First-principles data

Q: What does DFT-PBEsol give for Na3BiO4 in No. 65 (biaxial ε∥ = -1.6%, (001) plane)?
A: The volume is 12.7 Å3/atom.
In experiments on unstrained Na3BiO4 (P2/c), the volume is 13.08 Å³/atom (diffraction).